With DFT (r2SCAN), we obtain for Cd6SSeTe4 (Cm) a lowest optical phonon at the zone centre (negative if imaginary) of 26.48 cm⁻¹.
With PET-OMAD-S (machine-learned potential), we obtain for Sc₆Mg₂O (Fm3̄m) (at a pressure of 3 GPa) a volume of 19 Å³/atom.
When unstrained MnCuO2 (triclinic, magnetically ordered, P-1) is measured, the ordered moment is 3.05 μB (powder, for Mn, earlier neutron diffraction). Calculations on MnCuO₂ (P1̄) (uniaxially strained by +2% along [100], zero transverse strain) with vdW-DF2 yield a hole mass (harmonic mean over directions) of 1.877 m_e and a largest spin moment on one atom of 3.513 μB.
Calculations on TiCu₂AgSe₄ (I4̄2m) with SevenNet-l3i5 (machine-learned potential) yield a lowest optical phonon at the zone centre (negative if imaginary) of 29.94 cm⁻¹.
With rev-vdW-DF2, we obtain for CHN (I4mm) (at a pressure of 2 GPa) a median energy of the optical transitions of 8.494 eV.
With DFT-PBEsol, we obtain for Cu₃SO₄F (P4̄3m) a density of states within about 0.2 eV of the Fermi level of 0.693 states/eV per atom, an elastic constant C11 of 105.1 GPa, an elastic constant C12 of 113.3 GPa and an elastic constant C44 of -51.00 GPa.
Calculations on MoMg₃N₄ (Pmn2₁) with hybrid DFT (HSE06) yield a volume of 13 Å³/atom.
Calculations on Sn₂Pb₃MgSe₆ (P3m1) (uniaxially strained by -1% along [112̄0]) with DFT (r2SCAN) yield a lattice constant a of 4.240 Å, a lattice constant c of 21.06 Å, a density of 6.918 g/cm³, a mean distance to the nearest neighbour of 2.972 Å, a shortest distance from Se to its first shell of neighbours of 2.819 Å and a longest distance from Se to its first shell of neighbours of 3.097 Å.